First-principles data

| Compound | Space group | System | Functional | Remark | Result | measured |
|---|---|---|---|---|---|---|
| Ta₂Co₇ intermetallic | C2/m | - | rMS-RPBEl | doubtful: it includes the strain energy of another functional's geometry | formation energy per atom -0.2 eV per atom | - |
| KBiSeTe | R3m | - | MN12-SX | - | calculated direct band gap 2.095 eV | - |
| Sn2TiO4 | P42/mbc | +3% uniaxial strain along [110] | mBEEF | - | hole effective mass mh* harmonically averaged over directions 0.959 m_0 | - |
| magnesium molybdenum oxide (Mg₂MoO₅) | Cmcm | - | RS-DDH | - | absorption edge at α = 10 μm⁻¹ 4.527 eV; R(589 nm) 13.16 %; real part of the complex refractive index at 589 nm 2.139; k (589 nm) 0.000; real part of the complex refractive index at 193 nm 1.438; k (193 nm) 1.505 | - |
| TaNbPt intermetallic | P4/nmm | - | r²SCAN | - | crystallographic density Dx 15.11 g/cm³; average nearest-neighbor distance ⟨dNN⟩ 2.735 Å; a 3.351 Å; cell length c 9.179 Å; ⟨d⟩ from the Pt site to its 14 NNs 2.978 Å | - |
| Au₃Ni₅ intermetallic | I-4m2 | non-spin-polarized | HISS | - | calculated E_gap 0.0 eV | - |
| Mn₂CoMg intermetallic | F-43m | - | M06-SX | not the ground state | net magnetic moment μ 2.6 μB per atom | - |
| iron silver copper oxide (FeAg₂CuO₄) | P2/m | - | GGA-PBEsol | - | electronic DOS in a window of about ±0.2 eV centered on the Fermi energy 0.488 states/eV per atom; spin polarization ratio near the Fermi energy -52.58 %; largest local spin magnetic moment μ_spin 1.471 μ_B | - |
| Ti5Cr | Cmmm | - | WC | - | electronic DOS in a window of about ±0.2 eV centered on the Fermi energy 1.278 states/eV per atom | - |
| In₂Ru intermetallic | P4/mmm | - | OFR2 | - | electronic DOS in a window of about ±0.4 eV centered on the Fermi energy 0.482 states/eV per atom | - |
| C₁₂H₁₂Cl₄AuN₂ | P-1 | - | r²SCAN+D3(BJ) | - | crystallographic density Dx 2.420 g/cm³; average nearest-neighbor distance ⟨dNN⟩ 1.308 Å; a 6.772 Å; lattice parameter b 7.307 Å; cell length c 8.312 Å; ⟨d⟩ from the Au site to its 4 NNs 2.441 Å | - |
| Mn₄GaC₂As | P-6m2 | pressure: 4.5 GPa | r²SCAN | - | average volume per atom 11 Å3/atom | - |
| cesium rhodium nickel sulfide (Cs₂Rh₂NiS₄) | Cmme | -0.8% (001) biaxial strain | PET-OMAD-S (machine-learned potential) | - | average volume per atom 24 Å3/atom | - |
| calcium chromium oxide (CaCr₇O₁₂) | Im-3 | - | SevenNet-0 (machine-learned potential) | without LO-TO splitting | highest-frequency Γ mode without LO–TO splitting 487 cm⁻¹ | - |
| wolframite-type GaNbO₄ | - | - | GGA-PBEsol | - | calculated E_gap 3.1 eV | - |
| zirconium scandium phosphide (ZrScP₄) | P6/mmm | - | PET-OMAD-S (machine-learned potential) | - | formation energy per atom -0.5 eV per atom | - |
| Ca₂Ag₂MnNi₇ intermetallic | Pm | - | GGA-PBEsol | - | average volume per atom 14 Å3/atom | - |
| C10H2F4O2S | P-1 | at 2 GPa | HSE06+D3(BJ) | - | calculated direct band gap 4.397 eV | - |
| PbCdSnTe3 | P3m1 | - | rSCAN | - | calculated E_gap 0.0 eV | - |
| molybdenum carbide (Mo₃C₂) | P4/mbm | - | PET-MAD-S 1.6 (machine-learned potential) | - | formation energy per atom 0.2 eV per atom | Mo3C2 (phase not stated): formation enthalpy = -64 kJ/mol |
| TaNbSi₂P₂ | Pm | lattice parameters set to TaNbAs₂P₂ values | GGA-PBEsol | doubtful: a control may not isolate what it is meant to, or may not be quite as described | electronic DOS in a window of about ±0.4 eV centered on the Fermi energy 0.475 states/eV per atom | - |
| VInSbF6 | P3 | spins parallel | GGA-PBEsol | - | net magnetic moment μ 0.3 μB per atom | - |
| copper bismuth selenide (Cu₃BiSe₄) | I-42m | - | PET-OMat-S (machine-learned potential) | - | single-crystal elastic constant C44 16.16 GPa; Poisson's ratio (Voigt–Reuss–Hill average) 0.405; longitudinal sound velocity vl (polycrystalline) 3.437 km s⁻¹; polycrystalline transverse sound velocity 1.375 km s⁻¹; elastic-constant Debye temperature TD 160.9 K | - |
| PtTe2 | P21/c | - | r²SCAN+rVV10 | - | average volume per atom 25 Å3/atom | PtTe2 (P-3m1): volume = 24.43 Å³/atom (diffraction) |
| C4H10Se | P21 | at 1 GPa | HSE06+D3(BJ) | - | average volume per atom 8 Å3/atom | - |
| Fe₃Mn₂Pt₄Ag₃ intermetallic | P2/m | - | r²SCAN | - | electronic DOS in a window of about ±0.4 eV centered on the Fermi energy 0.602 states/eV per atom; spin polarization ratio near the Fermi energy -28.77 %; largest local spin magnetic moment μ_spin 4.029 μ_B | - |
| Ti₂CoPd intermetallic | P4/mmm | - | HSE | - | electronic DOS in a window of about ±0.2 eV centered on the Fermi energy 0.707 states/eV per atom; average Fermi velocity 3.022 10⁵ m/s | - |
| Ir₅Au intermetallic | Cmmm | - | r²SCAN | - | maximum first-shell bond length around gold 2.822 Å | - |
| SnSi₈C | R3m | -1.6% uniaxial deformation along [11-20] | r²SCAN | - | average volume per atom 19 Å3/atom | - |
| VCu₃ intermetallic | Pm-3m | - | RPA@PBEsol | doubtful: it includes the strain energy of another functional's geometry | formation energy per atom 0.2 eV per atom | - |
| IrCu₄Al₅ intermetallic | C2/m | - | r²SCAN | - | elastic-constant Debye temperature TD 464.1 K | - |
| sodium lead fluoride (NaPb₂F₅) | I4/mmm | - | DD-r²SCANH | - | calculated direct band gap 6.736 eV | - |